First-principles data

LDA run on palmierite-type Nb2Ba3O8 (space group R-3m, No. 166), (10-10) in-plane biaxial strain of -3% finished: volume = 16.0 Å³/atom; vs experiment: unstrained Nb2Ba3O8 (R-3m): volume 17.29 Å³/atom (diffraction)
r²SCAN+rVV10 run on NbAsO5 (space group P4/n) finished: volume = 12.3 Å³/atom
LDA run on gallium sesquioxide (space group R3m, No. 160) finished: volume = 9.9 Å³/atom; vs experiment: Ga2O3 (C2/m): volume 10.44 Å³/atom (273 K, diffraction)
HSE run on RhNi2Co3 (space group P4/mmm) (remark: doubtful: it relaxed to a cell whose proportions differ from the given one's by over 8%) finished: volume = 12.0 Å³/atom